Simulation summary

Formula  Symmetry  Case  Method  Remark  E_form [eV per atom]  measured
Si5C7  Amm2  -  rev-vdW-DF2  -  0.83  -
CdMg3Te4  Cm  -  PET-OMat-S (machine-learned potential)  -  -0.78  -
Ba2SrTi3O9  Cm  -  MACE-MPA-0+D3(BJ) (machine-learned potential)  -  -3.34  -
orthorhombic Sr3LaMn2O8 (strontium lanthanum manganese oxide)  Amm2, no. 38  -  PBE+U  -  -2.90  -
trigonal Cd4Be2S3Se3  P3m1, no. 156  -  PBE+D3(BJ)  doubtful: it includes the strain energy of another functional's geometry  -0.59  -
Ag2CuClBr2  P3m1  -  rSCAN  doubtful: it includes the strain energy of another functional's geometry  -0.47  -
hexagonal Ta2Nb2TiMoN6  P-6, no. 174  -  PBEsol  -  -1.30  -
stannite copper zinc tin selenide  -  -  PBEsol  -  -0.37  Cu2ZnSnSe4 (I-4): formation enthalpy -392 kJ/mol (calorimetry of direct synthesis from the elements)
rhombohedral In2PBi  R3m, no. 160  -  PBE  -  -0.02  -
hexagonal Pb2Zr2P3Cl3  P-6m2, no. 187  -  r2SCAN+SOC  -  -0.77  -
cubic perovskite BiAlO3  Pm-3m, no. 221  started as R-3m  MACE-MPA-0 (machine-learned potential)  -  -2.16  -
trigonal ordered TaTe0.25Se1.75  P3m1, no. 156  -  PBEsol  doubtful: it includes the strain energy of another functional's geometry  -0.74  -
orthorhombic GeZnO2  Cmmm, no. 65  -  rSCAN  doubtful: it includes the strain energy of another functional's geometry  -1.05  -
rhombohedral GeMoCSn  R3m, no. 160  -  rev-vdW-DF2  -  0.55  -
rhombohedral PtSnO2 (platinum tin oxide)  R-3m, no. 166  -  PBEsol  -  -0.70  -
trigonal TaWS2Se2  P3m1, no. 156  -  PET-OMat-S (machine-learned potential)  doubtful: it includes the strain energy of another functional's geometry  -0.77  -
trigonal Na2LiFe6F18 (sodium lithium iron fluoride)  P321, no. 150  -  PBE+U  -  -2.73  -
monoclinic Nd2Ru3Fe3Si4 (neodymium ruthenium iron silicide)  P2/m, no. 10  -  PET-OMat-S (machine-learned potential)  -  -0.56  -
hexagonal Ti2SiC  P-6m2, no. 187  -  LDA  -  -0.57  -
tetragonal Li3SbTe4  I-42m, no. 121  -  PW91  doubtful: it includes the strain energy of another functional's geometry  -0.53  -
GaI3O9  P63  -  PBEsol  -  -0.73  -
tetragonal Mn-Fe-Pt-Ni compound MnFe2PtNi8  P4mm, no. 99  -  vdW-DF-cx  doubtful: it includes the strain energy of another functional's geometry  -0.09  -
cubic titanium monoarsenide (TiAs)  F-43m, no. 216  -  LDA  -  -0.26  TiAs (P63/mmc): formation enthalpy -35.8 kcal/mol (298 K)
cubic ordered Hf0.75Zr0.25O2  Pm-3m, no. 221  -  PBE  doubtful: it includes the strain energy of another functional's geometry  -3.49  -
cubic Pb2NbZrO6 (lead niobium zirconium oxide)  Fm-3m, no. 225  -  r2SCAN+rVV10  -  -2.46  -
rhombohedral Cr-Co compound CrCo3  R-3m, no. 166  -  BLYP  doubtful: it includes the strain energy of another functional's geometry  0.14  -
monoclinic BaZrSb6 (barium zirconium antimonide)  C2/m, no. 12  -  PET-MAD-S 1.6 (machine-learned potential)  -  -0.47  -
tetragonal GdRhPdSi2 (gadolinium rhodium palladium silicide)  P4/nmm, no. 129  -  PBE+U  -  -0.96  -
rhombohedral V2AlGaO6 (vanadium aluminum gallium oxide)  R3, no. 146  -  r2SCAN  doubtful: it includes the strain energy of another functional's geometry  -2.66  -
trigonal PbRuPAs  P3m1, no. 156  -  r2SCAN  -  0.03  -
SnPb7S2Se6  Pm  -  rev-vdW-DF2  -  -0.57  -
rhombohedral Sr3VRhO6 (strontium vanadium rhodium oxide)  R-3c, no. 167  -  PBE+U  -  -2.59  -